[PBE] ordered Ga0.5In0.5N [P4/mmm]: bulk modulus = 173 GPa
[PBEsol] ScInAl2N4 [P3m1]: bulk modulus = 165 GPa
[vdW-DF2] PtCu3 [Pm-3m]: bulk modulus = 118 GPa
[EAM (force field)] B2 CoAl [Pm-3m], in the unit cell of CoFe: bulk modulus = 266 GPa; vs measured: unstrained CoAl (CsCl type, Pm-3m): bulk modulus = 162 GPa
[PET-MAD-S 1.6 (machine-learned potential)] WGeSi [I4mm]: bulk modulus = 188 GPa
[PBE] CaPd5 [P6/mmm], in the unit cell of CaCu5: bulk modulus = 273 GPa
[SevenNet-l3i5 (machine-learned potential)] ZnCdSn2O6 [Cm]: bulk modulus = 56 GPa
[MACE-MPA-0 (machine-learned potential)] Sc3InGa2N6 [Cm]: bulk modulus = 195 GPa
[PET-MAD-S 1.6 (machine-learned potential)] NbP [P-6m2]: bulk modulus = 169 GPa; vs measured: NbP (I41md): bulk modulus = 207 GPa (synchrotron XRD in a diamond anvil cell)
[PET-OMat-S (machine-learned potential)] Mg4CdCoO6 [P-3m1]: bulk modulus = 143 GPa
[optB88-vdW] InS [R3m]: bulk modulus = 30 GPa
[PBEsol] GaB2PAs2 [P3m1]: bulk modulus = 108 GPa
[SevenNet-0 (machine-learned potential)] SrAg4SbBi [R3m]: bulk modulus = 46 GPa
[LDA] Mg2PBr [R3m], in the unit cell of Mg2AsBr: bulk modulus = 27 GPa
[PBEsol] Zr2N2O [I4/mmm]: bulk modulus = 157 GPa
[rigid-ion Morse (force field)] Mg4GeSiO8 [P3m1]: bulk modulus = 110 GPa
[MACE-MPA-0 (machine-learned potential)] pyrite-type PdS2 [Pa-3] (remark: doubtful: the cell is unstable against strain in DFT): bulk modulus = 67 GPa
[PBE] CdZnS2 [P3m1]: bulk modulus = 59 GPa
[PBEsol] In6As5Sb [P3m1]: bulk modulus = 53 GPa
[LDA] Ca2ZrTiO4S2 [I4mm]: bulk modulus = 110 GPa
[PBE+D3(BJ)] LaCuZn [Imm2]: bulk modulus = 66 GPa
[LDA] ordered AlAs0.75P0.25 [P-43m]: bulk modulus = 79 GPa
[MACE-MPA-0 (machine-learned potential)] Ni3Cd2Ga [P4/mmm]: bulk modulus = 114 GPa
[PET-OMat-S (machine-learned potential)] RhAuPb4 [I422]: bulk modulus = 61 GPa
[PET-MAD-S 1.6 (machine-learned potential)] RbI [P63/mmc], external pressure of 1 GPa: bulk modulus = 15 GPa; vs measured: RbI (Fm-3m) at ambient pressure: bulk modulus = 10.6 GPa (300 K)
[PET-OMat-S (machine-learned potential)] Cs6FeZnCl10 [I-42m]: bulk modulus = 11 GPa
[MACE-MPA-0 (machine-learned potential)] Ga2NAs [P3m1], in the unit cell of Ga2NP: bulk modulus = 100 GPa
[PET-OMat-S+D3(BJ) (machine-learned potential)] Sn5Ge6Si3 [R3m]: bulk modulus = 51 GPa
[PET-OMat-S (machine-learned potential)] Pb2FeNbO6 [Pmm2]: bulk modulus = 55 GPa
[PET-OMAD-S (machine-learned potential)] Nb3AsP2 [C2]: bulk modulus = 170 GPa
[PET-OMAD-S (machine-learned potential)] Y2Sc2InN5 [R3m]: bulk modulus = 178 GPa
[PET-OMat-S (machine-learned potential)] Sc2ZrNbAg4 [Pmm2]: bulk modulus = 92 GPa